DFT results

At the hybrid DFT (HSE06) level, Zr2TiO6 (space group Immm, No. 71) shows a calculated bandgap of 3.27 eV.
At the HSE06@PBE level, ordered Hf0.5Zr0.5O2 (space group P-4m2, No. 115) (+3% uniaxial strain along [110]) shows a calculated bandgap of 5.98 eV.
At the DFT (r2SCAN) level, PtSe (space group Fm-3m, No. 225) shows a calculated bandgap of 0.00 eV.
At the HSE06@PBE level, SiC (silicon carbide) (space group P3m1, No. 156) shows a calculated bandgap of 2.69 eV. Measurements on SiC (4H, P63mc) find a band gap of 3.26 eV (indirect).
According to DFT (PBE), Pt2NCl (space group P-4m2, No. 115) (-1.6% biaxial strain in the (001) plane) has a calculated bandgap of 0.00 eV.
At the PW91+SOC level, B19 PtTi (space group Pmma, No. 51) shows a calculated bandgap of 0.00 eV.
According to PBE+D2, Sb2Se2Te (space group R-3m, No. 166) (+1% biaxial strain in the (0001) plane) (remark: doubtful: the gap is so narrow that the bands may be crossed or inverted) has a calculated bandgap of 0.10 eV.
At the RPBE level, HfZrC2 (space group R-3m) shows a calculated bandgap of 0.00 eV.
At the GLLB-SC level, CdGa2Se4 (cadmium gallium selenide) (space group I-4, No. 82) (on the lattice of CdGa2S4) shows a calculated bandgap of 2.60 eV. Experiment gives unstrained CdGa2Se4 (I-4) a band gap of 2.43 eV.
According to PBE0@PBE, Ba2RbCsCl6 (space group P4/mmm, No. 123) (on the lattice of CsRbPb2Cl6) has a calculated bandgap of 6.52 eV.
According to DFT (PBEsol), Si2CGe (space group Cm, No. 8) (+2% biaxial strain in the (010) plane, other dimensions held) has a calculated bandgap of 0.00 eV.
At the rev-vdW-DF2 level, GeIn2S2Te2 (space group R3m, No. 160) shows a calculated bandgap of 0.00 eV.
At the PBE0@PBE level, Pb2SrBaO6 (space group Imm2, No. 44) shows a calculated bandgap of 1.45 eV.
At the HSE06@PBE level, BaHfSi3O9 (space group P-6c2) (+0.8% biaxial strain in the (0001) plane) shows a calculated bandgap of 6.41 eV.
At the DFT (r2SCAN) level, NbFeSe4 (space group Cm, No. 8) shows a calculated bandgap of 0.00 eV.
At the PBE0 level, In2PAs (space group P-4m2) (+0.75% biaxial strain in the (001) plane) shows a calculated bandgap of 1.51 eV.
At the DFT (PBE) level, SrBaF2Cl2 (space group Imma, No. 74) (+1.5% uniaxial strain along [001], other dimensions held) shows a calculated bandgap of 5.69 eV.
At the PBE0@PBE level, GeBi3SbTe7 (space group P3m1) (remark: doubtful: the step to a band edge, which was taken from another method's bands, may not hold here) shows a calculated bandgap of 1.01 eV.
According to HSE06@PBE, GaN (gallium(III) nitride) (space group P63/mmc, No. 194) has a calculated bandgap of 2.18 eV. Experimentally, GaN (P63mc) has a band gap of 3.39 eV (300 K).
According to DFT (PBE), LaYO3 (space group P-3m1) has a calculated bandgap of 4.01 eV.
According to MS2, BaSrHfPbO6 (space group P42/mmc) has a calculated bandgap of 2.04 eV.
According to DFT (PBE), Ti2PbSrO6 (space group Pmm2, No. 25) has a calculated bandgap of 2.21 eV. Experiment gives Pb0.5Sr0.5TiO3 (alloy) an optical gap of 3.55 eV (film).
At the HSEsol level, a freestanding sheet of InScSe2Te shows a calculated bandgap of 0.78 eV.
According to HSE06@PBE, a freestanding sheet of ZrHfS2Se2 (+1% biaxial strain in its plane) has a calculated bandgap of 1.71 eV.
According to HSE06@PBE, NbTaAl2O8 (space group Cm, No. 8) has a calculated bandgap of 5.01 eV.
According to DFT (PBE), Hf2MoC3 (space group P63mc, No. 186) (+4.5% uniaxial strain along [11-20]) has a calculated bandgap of 0.00 eV.
At the DFT (PBE) level, NbTi4N5 (space group I4/m, No. 87) (+3% biaxial strain in the (001) plane) shows a calculated bandgap of 0.00 eV.
According to hybrid DFT (HSE06), Zn2Hg3CdO6 (space group P3m1, No. 156) (at 9 GPa) has a calculated bandgap of 0.00 eV.
According to GW (G0W0 from PBE), MoSeTe (space group P63mc, No. 186) has a calculated bandgap of 0.96 eV.
At the GW (G0W0 from PBE) level, ordered Si0.5Ge0.5 (space group P3m1, No. 156) (at 4 GPa) shows a calculated bandgap of 0.72 eV. As measured, Si0.5Ge0.5 (alloy, amorphous) has an optical gap of 1.45 eV (film, hydrogenated a-Si,Ge:H, about 50 at.% Ge, glow discharge, Tauc plot).
According to PBE+SOC, WGe2 (space group I4/mmm) (+1.5% uniaxial strain along [001], other dimensions held) has a calculated bandgap of 0.00 eV.
According to WC, ScAg2In (space group Fm-3m) has a calculated bandgap of 0.00 eV.